Calculated properties

With PBEsol, we obtain for Mg3BiI3 (space group Pm, No. 6) a computed band gap of 0.92 eV.
With PET-MAD-S 1.6+D3(BJ) (machine-learned potential), we obtain for ordered Mg0.25Hg0.75Te (space group P-43m, No. 215) (remark: without LO-TO splitting) a highest-frequency Γ mode without LO–TO splitting of 249 cm^-1.
With r2SCAN+D3(BJ), we obtain for ordered In1.5Al0.5S3 (space group Cm, No. 8) (+3.6% shear strain between [100] and [010]) (remark: doubtful: the cells may differ in a second way, such as a distortion that only some of them made, so their differences needn't come from the stated change) an E_strained − E_unstrained of 1.469 meV per atom and a shear stress σs of 0.976 GPa.
With HSE06, we obtain for LiCd2GaS4 (space group I-42m, No. 121) (remark: doubtful: two programs disagree under PBEsol) a min. S–1NN distance of 2.291 Å.
With HSE12+SOC, we obtain for InGaS3 (space group Cmc21, No. 36) a computed Eg^dir of 3.251 eV. As measured, InGaS3 (P61) has a band gap of 2.73 eV (imaging spectroscopic ellipsometry).
With LDA, we obtain for AcAgOSe (space group P4/nmm) (+1% biaxial strain in the (110) plane) a volume per atom of 20.1 Å^3/atom.
Calculations on CuSi2P3 (space group Imm2, No. 44) with SOGGA (remark: without LO-TO splitting) yield a highest-frequency Γ mode without LO–TO splitting of 522 cm^-1.
Calculations on Rh2Ni3 (space group Immm) with PBEsol yield a formation enthalpy of 0.06 eV atom⁻¹.
With PET-OMAD-S (machine-learned potential), we obtain for PdSi (space group P4/nmm) (remark: without LO-TO splitting) a highest-frequency Γ mode without LO–TO splitting of 348 cm^-1.
With PBEsol, we obtain for Ir2NiPt2 (space group R-3m, No. 166) a volume per atom of 13.8 Å^3/atom.
Calculations on Fe5Sn (space group Cmmm, No. 65) with PBEsol yield a total magnetic moment per atom of 1.84 μB/atom.
With PBEsol+D3(BJ), we obtain for LiMgP (space group R-3m, No. 166) a volume per atom of 17.2 Å^3/atom.
Calculations on In3GaS3Se3 (space group R3) (-2% biaxial strain in the (0001) plane) with PBEsol yield an E_strained − E_unstrained of 8.270 meV per atom and an average of the two in-plane principal stresses (tension taken as positive) of -2.985 GPa.
Calculations on Pt7Au (space group Fm-3m) with LDA (remark: doubtful: it includes the strain energy of another functional's geometry) yield a formation enthalpy of 0.05 eV atom⁻¹.
With PET-MAD-S 1.6 (machine-learned potential), we obtain for Sc3Ga4Si2 (space group P-62m, No. 189) a Voigt–Reuss–Hill shear modulus of 34.16 GPa, a Young's modulus (Voigt–Reuss–Hill average) of 90.12 GPa, an elastic stiffness coefficient c11 of 132.5 GPa, an elastic stiffness coefficient c12 of 68.41 GPa, an elastic stiffness coefficient c13 of 54.15 GPa and an elastic stiffness coefficient c33 of 130.8 GPa.
With PBEsol, we obtain for Ba5Sb2P2 (space group Cc, No. 9) a volume per atom of 35.3 Å^3/atom.
Calculations on Ga2Al5As5Bi2 (space group R3m) with r²SCAN yield a formation enthalpy of -0.39 eV atom⁻¹.
With PBEsol, we obtain for Sr2MnSnO6 (space group I4/m, No. 87) (+1.2% biaxial strain in the (001) plane) a lowest q = 0 optical phonon frequency ν_opt (minus sign if imaginary) of -70.73 cm^-1.
With r²SCAN, we obtain for K3LuBi2O8 (space group P-3m1, No. 164) an effective mass of electrons of 0.42 mₑ.
With r²SCAN, we obtain for CdGaAsS (space group R3m, No. 160) (+2% biaxial strain in the (0001) plane) an E_strained − E_unstrained of 7.113 meV per atom and an average of the two in-plane principal stresses (tension taken as positive) of 2.450 GPa.
Calculations on InTi2C (space group R3m) with rev-vdW-DF2 yield a volume per atom of 15.0 Å^3/atom.
With LDA, we obtain for ZnTl2Cl2 (space group I4/mmm, No. 139) (remark: doubtful) a hole effective mass mh* harmonically averaged over directions of 2.059 mₑ.
Calculations on La2PtGa (space group P4/mmm) with TM (remark: doubtful) yield an average DOS within approximately ±0.2 eV of the Fermi level of 0.590 states/eV per atom.
Calculations on CaMg3Bi2N6 (space group P1, No. 1) with HSE06 yield a computed Eg^dir of 1.642 eV.